First-principles data

Ti2Cd3Al (space group Cmcm, #63) by r2SCAN meta-GGA -> maximum local magnetic moment 0.70 Bohr magnetons, spontaneous magnetization 0.00 T, magnitude of the spin polarization at the Fermi level 0.00 %, energy advantage of parallel spin alignment over the best alternative arrangement -26 meV per magnetic atom
MgCo3 (space group Cmcm, #63) by r2SCAN meta-GGA (remark: the magnetic order is undecided) -> maximum local magnetic moment 2.00 Bohr magnetons, spontaneous magnetization 0.00 T, magnitude of the spin polarization at the Fermi level 0.00 %, energy advantage of parallel spin alignment over the best alternative arrangement -3 meV per magnetic atom
Fe3CoGa (space group Cm, #8) by r2SCAN meta-GGA -> maximum local magnetic moment 2.92 Bohr magnetons, spontaneous magnetization 1.86 T, magnitude of the spin polarization at the Fermi level 26 %, energy advantage of parallel spin alignment over the best alternative arrangement 57 meV per magnetic atom
Ca6MnCu22 (space group Fm-3m) by r2SCAN meta-GGA (remark: the magnetic order is undecided) -> maximum local magnetic moment 4.11 Bohr magnetons, spontaneous magnetization 0.11 T, magnitude of the spin polarization at the Fermi level 5 %
ThCr2Si2 (space group I4/mmm) by r2SCAN meta-GGA -> maximum local magnetic moment 3.01 Bohr magnetons, spontaneous magnetization 0.00 T, magnitude of the spin polarization at the Fermi level 0.00 %, energy advantage of parallel spin alignment over the best alternative arrangement -333 meV per magnetic atom; vs experiment: ordered moment 1.2 μB (for Cr, give or take 0.15, at 1.5 K, by neutron diffraction, on a powder)
Th4Ni3Ge (space group Pmm2, #25) by r2SCAN meta-GGA (remark: the magnetic order is undecided) -> maximum local magnetic moment 0.11 Bohr magnetons, spontaneous magnetization 0.09 T, magnitude of the spin polarization at the Fermi level 1 %
NaY4C3 (space group P63/mmc, #194) by r2SCAN meta-GGA (remark: the magnetic order is undecided) -> maximum local magnetic moment 0.40 Bohr magnetons, spontaneous magnetization 0.04 T, magnitude of the spin polarization at the Fermi level 29 %, energy advantage of parallel spin alignment over the best alternative arrangement 1 meV per magnetic atom
MnAuSn (space group F-43m) by r2SCAN meta-GGA -> maximum local magnetic moment 4.25 Bohr magnetons, spontaneous magnetization 0.77 T, magnitude of the spin polarization at the Fermi level 25 %, energy advantage of parallel spin alignment over the best alternative arrangement 114 meV per magnetic atom; vs experiment: ordered moment 3.8 μB (for Mn), saturation moment per atom 1.267 μB (saturation magnetisation)
NiTa2O6 (space group Pbcn, #60) by r2SCAN+U -> maximum local magnetic moment 1.71 Bohr magnetons, spontaneous magnetization 0.00 T, energy advantage of parallel spin alignment over the best alternative arrangement -4 meV per magnetic atom; vs experiment: NiTa2O6 (P42/mnm): ordered moment 1.6 μB (for Ni, 1.5 K, neutron powder diffraction)
K3PtO4 (space group P4/mmm, #123) by r2SCAN meta-GGA -> maximum local magnetic moment 0.89 Bohr magnetons, spontaneous magnetization 0.00 T, energy advantage of parallel spin alignment over the best alternative arrangement -38 meV per magnetic atom
ZnNi9O4(OH)8F4 (space group P2/m, #10) by r2SCAN+U (remark: the magnetic order is undecided) -> maximum local magnetic moment 1.70 Bohr magnetons, spontaneous magnetization 0.24 T, energy advantage of parallel spin alignment over the best alternative arrangement -47 meV per magnetic atom
Ba2Ti13O22 (space group Cc, #9) by r2SCAN+U -> maximum local magnetic moment 0.66 Bohr magnetons, spontaneous magnetization 0.00 T
Co2AlSb (space group P4/mmm, #123) by r2SCAN meta-GGA (remark: the magnetic order is undecided) -> maximum local magnetic moment 0.55 Bohr magnetons, spontaneous magnetization 0.00 T, magnitude of the spin polarization at the Fermi level 0.00 %, energy advantage of parallel spin alignment over the best alternative arrangement -2.4 meV per magnetic atom
CoReN2 (space group P-6m2, #187) by r2SCAN meta-GGA (remark: the magnetic order is undecided) -> maximum local magnetic moment 1.93 Bohr magnetons, spontaneous magnetization 0.55 T, magnitude of the spin polarization at the Fermi level 86 %, energy advantage of parallel spin alignment over the best alternative arrangement 0.0 meV per magnetic atom
KMn2FeO6 (space group C2/m, #12) by r2SCAN+U (remark: the magnetic order is undecided) -> maximum local magnetic moment 3.96 Bohr magnetons, spontaneous magnetization 0.08 T, energy advantage of parallel spin alignment over the best alternative arrangement -40 meV per magnetic atom
Sr7EuMg8O16 (space group Pm, #6) by r2SCAN meta-GGA (remark: the magnetic order is undecided) -> maximum local magnetic moment 6.69 Bohr magnetons, spontaneous magnetization 0.19 T, energy advantage of parallel spin alignment over the best alternative arrangement 0.0 meV per magnetic atom
K2LiCrF6 (space group Fm-3m, #225) by r2SCAN+U (remark: the magnetic order is undecided) -> maximum local magnetic moment 2.40 Bohr magnetons, spontaneous magnetization 0.00 T, energy advantage of parallel spin alignment over the best alternative arrangement 0.0 meV per magnetic atom
Mn3In3TiSbO12 (space group R3, #146) by r2SCAN+U -> maximum local magnetic moment 4.21 Bohr magnetons, spontaneous magnetization 0.00 T, energy advantage of parallel spin alignment over the best alternative arrangement -15 meV per magnetic atom
bilayer ruthenate Ca3Ru2O7 by r2SCAN meta-GGA (remark: the magnetic order is undecided) -> maximum local magnetic moment 1.13 Bohr magnetons, spontaneous magnetization 0.32 T, magnitude of the spin polarization at the Fermi level 100 %, energy advantage of parallel spin alignment over the best alternative arrangement 0.0 meV per magnetic atom; vs experiment: ordered moment 1.73 μB (bilayered Ruddlesden-Popper n=2, field-induced ferromagnetic state, single crystal, for Ru, magnetisation)
CoGeTeO6 (space group Cmm2, #35) by r2SCAN+U -> maximum local magnetic moment 2.59 Bohr magnetons, spontaneous magnetization 0.00 T, energy advantage of parallel spin alignment over the best alternative arrangement -5.1 meV per magnetic atom
Fe3Pt13 (space group Amm2) by r2SCAN meta-GGA -> maximum local magnetic moment 3.49 Bohr magnetons, spontaneous magnetization 0.74 T, magnitude of the spin polarization at the Fermi level 31 %, energy advantage of parallel spin alignment over the best alternative arrangement 21 meV per magnetic atom
Fe7Co11 (space group Cmmm, #65) by r2SCAN meta-GGA -> maximum local magnetic moment 3.05 Bohr magnetons, spontaneous magnetization 2.33 T, magnitude of the spin polarization at the Fermi level 54 %, energy advantage of parallel spin alignment over the best alternative arrangement 34 meV per magnetic atom
CoSi2O6 (space group C2, #5) by r2SCAN+U -> maximum local magnetic moment 3.08 Bohr magnetons, spontaneous magnetization 0.00 T, energy advantage of parallel spin alignment over the best alternative arrangement -14.3 meV per magnetic atom
Mn4AlB5 (space group Cmcm, #63) by r2SCAN meta-GGA -> maximum local magnetic moment 2.35 Bohr magnetons, spontaneous magnetization 1.15 T, magnitude of the spin polarization at the Fermi level 13 %, energy advantage of parallel spin alignment over the best alternative arrangement 5 meV per magnetic atom
Mn2Ni4GaSn (space group P4/mmm, #123) by r2SCAN meta-GGA -> maximum local magnetic moment 3.82 Bohr magnetons, spontaneous magnetization 1.09 T, magnitude of the spin polarization at the Fermi level 30 %, energy advantage of parallel spin alignment over the best alternative arrangement 34 meV per magnetic atom
Ra4RuO6 (space group I4/mmm, #139) by r2SCAN meta-GGA (remark: the magnetic order is undecided) -> maximum local magnetic moment 1.16 Bohr magnetons, spontaneous magnetization 0.12 T, magnitude of the spin polarization at the Fermi level 91 %, energy advantage of parallel spin alignment over the best alternative arrangement 0.0 meV per magnetic atom
NaMn3O7 (space group R-3) by r2SCAN meta-GGA (remark: the magnetic order is undecided) -> maximum local magnetic moment 2.30 Bohr magnetons, spontaneous magnetization 0.71 T, energy advantage of parallel spin alignment over the best alternative arrangement 1 meV per magnetic atom
Sc3O (space group R-3m, #166) by r2SCAN meta-GGA (remark: the magnetic order is undecided) -> maximum local magnetic moment 0.44 Bohr magnetons, spontaneous magnetization 0.19 T, magnitude of the spin polarization at the Fermi level 7 %
Y5Co4Ga3 (space group Pm, #6) by r2SCAN meta-GGA -> maximum local magnetic moment 1.47 Bohr magnetons, spontaneous magnetization 0.01 T, magnitude of the spin polarization at the Fermi level 14 %
Cu5GaRuV6O23 (space group P21, #4) by r2SCAN+U+rVV10 -> maximum local magnetic moment 1.62 Bohr magnetons, spontaneous magnetization 0.23 T
Al7Cr3Te14 (space group P-3, #147) by r2SCAN+rVV10 (remark: the magnetic order is undecided) -> maximum local magnetic moment 3.55 Bohr magnetons, spontaneous magnetization 0.18 T, magnitude of the spin polarization at the Fermi level 100 %, energy advantage of parallel spin alignment over the best alternative arrangement 0.0 meV per magnetic atom
Sr5CuO3(O2)3 (space group P2/m, #10) by r2SCAN+U+rVV10 -> maximum local magnetic moment 0.52 Bohr magnetons, spontaneous magnetization 0.00 T, energy advantage of parallel spin alignment over the best alternative arrangement -158 meV per magnetic atom